Simulation summary

formula, symmetry, case, theory, remark, result, experimental value
cubic NiRhScZn, No. 216, -, PET-OMat-S (machine-learned potential), -, mean atomic volume 14.5 Å³/atom, -
Ca2MnN2, C2/m, -, PBEsol, not the ground state, average distance from Mn to its 3 nearest neighbors 1.806 Å, -
CaCdO2, P3121, -, r²SCAN, -, theoretical minimum direct energy gap 2.050 eV, "Cd0.5Ca0.5O (alloy, Fm-3m): optical gap = 2.83 eV"
Zr5Ru, Cmmm, -, HSE06, -, "near-Fermi-level density of states (DOS, window half-width ≈ 0.2 eV) 0.700 states/eV per atom", -
rhombohedral ordered In0.25Ga0.75Te0.5Se0.5, No. 160, "(0001) biaxial strain, ε = +0.5%", r2SCAN+D3(BJ), without LO-TO splitting, maximum zone-center phonon frequency (no LO-TO splitting) 288 cm^-1, -
orthorhombic CoMnNi4, No. 25, -, r²SCAN, -, lowest ω_opt(Γ) (< 0 if imaginary) 102.3 cm^-1, -
tetragonal Al3IrLa, No. 107, keeping the LaIrGa3 lattice, r²SCAN, without LO-TO splitting, maximum zone-center phonon frequency (no LO-TO splitting) 354 cm^-1, -
Sr2CrNbO6, C2/m, +2% uniaxial strain along [010], PBEsol, not the ground state, lowest ω_opt(Γ) (< 0 if imaginary) -37.40 cm^-1, -
cubic ordered MoGe0.25Sn0.75, No. 215, -, TM, -, total magnetic moment per atom 0.99 μB/atom, -
tetragonal OPb2Se, No. 122, -, HSE06, without LO-TO splitting, maximum zone-center phonon frequency (no LO-TO splitting) 281 cm^-1, -
rhombohedral Se3Ti2, No. 167, "(0001) biaxial strain, ε = +0.5%", PBEsol, -, "near-Fermi-level density of states (DOS, window half-width ≈ 0.2 eV) 0.798 states/eV per atom; energy difference ΔE with respect to the unstrained lattice 0.331 meV/atom; average in-plane stress (tensile positive) 0.598 GPa", -
orthorhombic Cl2CuLi4N, No. 71, -, MACE-MPA-0+D3(BJ) (machine-learned potential), -, θ_D from elastic constants 412.6 K, -
IrGaS, Pmn21, -, AM05, -, theoretical E_g 0.60 eV, -
orthorhombic Ag2SnZn, No. 65, -, PBEsol, doubtful, avg. Fermi velocity v_F 9.564 10⁵ m/s, -
Ag3Tl3Te4Se2, C2/m, -, r²SCAN, -, average distance from Se to its 6 nearest neighbors 2.920 Å; average distance from Te to its 6 nearest neighbors 3.040 Å, -
cubic OTe3Zn4, No. 215, "+3% biaxial strain parallel to (001), zero out-of-plane strain", HSE06, -, energy difference ΔE with respect to the unstrained lattice 16.48 meV/atom; average in-plane stress (tensile positive) 3.475 GPa, -
trigonal C2Sn2Ta3Ti, No. 156, -, r²SCAN, -, phonon resistivity ρ_ph perpendicular to c at T = 300 K 14.95 μΩ cm; e-ph resistivity at 300 K (I ∥ c) 68.85 μΩ cm; electron-phonon coupling constant λ 0.465; mean free path l_e of conduction electrons at 300 K 6.520 nm, -
orthorhombic Cu5Rh, No. 65, "+1.8% shear, axes [100] and [001]", HSE12s, -, theoretical E_g 0.00 eV, -
thortveitite-type scandium pyrogermanate, -, "(100) biaxial strain, ε = -1.5%", r²SCAN, -, a-axis lattice constant 6.646 Å; b lattice parameter 8.570 Å; length of lattice vector c 4.847 Å; ρ 4.269 g/cm^3; average nearest-neighbor distance ⟨d_NN⟩ 1.800 Å; shortest Sc nearest-neighbour distance 2.076 Å, -
trigonal PtS4Sn, No. 164, +1.5% uniaxial strain parallel to [1-100], r2SCAN+D3(BJ), -, a-axis lattice constant 3.635 Å; length of lattice vector c 11.06 Å; ρ 5.852 g/cm^3; average nearest-neighbor distance ⟨d_NN⟩ 2.476 Å; shortest Pt nearest-neighbour distance 2.400 Å; longest Pt–X distance (X = first-shell neighbor) 2.411 Å, -
cubic BiHfNi, No. 216, "(110) biaxial strain, ε = +3%", r²SCAN, -, "near-Fermi-level density of states (DOS, window half-width ≈ 0.2 eV) 0.586 states/eV per atom; avg. Fermi velocity v_F 4.730 10⁵ m/s; energy difference ΔE with respect to the unstrained lattice 16.45 meV/atom; average in-plane stress (tensile positive) 4.223 GPa", -
MnRh2Ti, Fm-3m, on the lattice of MnRh2Ga, HSE06, -, "near-Fermi-level density of states (DOS, window half-width ≈ 0.2 eV) 0.184 states/eV per atom; degree of spin polarisation around E_F 63.59 %; highest spin moment of any atom 4.245 Bohr magnetons", -
monoclinic ordered Sn0.75Ge0.25Se, No. 6, -, LDA, -, formation energy -0.33 eV per atom, -
monoclinic STe2Ti, No. 11, -, r2SCAN+D3(BJ), -, mean atomic volume 23.8 Å³/atom, -